First-principles data

* ordered Ba0.25Sr0.75S (Pm-3m): DFT-PBE volume 29.5 Å³/atom
* tungstenite (WS2) (P6_3/mmc): rev-vdW-DF2 volume 18.0 Å³/atom; vs observed: volume 17.68 Å³/atom (diffraction)
* Sr6AlInN6 (P-6): DFT-PBEsol volume 19.5 Å³/atom
* MoPI (P6_3mc): r2SCAN+rVV10 volume 21.0 Å³/atom
* InGaSb2 (P3m1): PET-OMat-S (machine-learned potential) volume 33.4 Å³/atom
* D03 FeCo3: DFT-PBEsol volume 10.7 Å³/atom
* CaMoO4 (I41/a): PET-OMat-S+D3(BJ) (machine-learned potential) volume 13.0 Å³/atom; vs observed: volume 12.99 Å³/atom (298 K, diffraction)
* MgAl (R-3m): SevenNet-0 (machine-learned potential) volume 19.4 Å³/atom
* ordered Hf0.5Zr0.5SnS4 (Pm): PET-OMat-S+D3(BJ) (machine-learned potential) volume 22.3 Å³/atom
* ordered In0.5Al1.5O3 (R3): SevenNet-l3i5 (machine-learned potential) volume 9.7 Å³/atom
* ordered In0.5Ga0.5S0.5Se0.5 (R3m): PBE+D3(BJ) volume 25.3 Å³/atom
* ordered Sn0.375Si0.625 (P-43m): DFT-r2SCAN volume 25.2 Å³/atom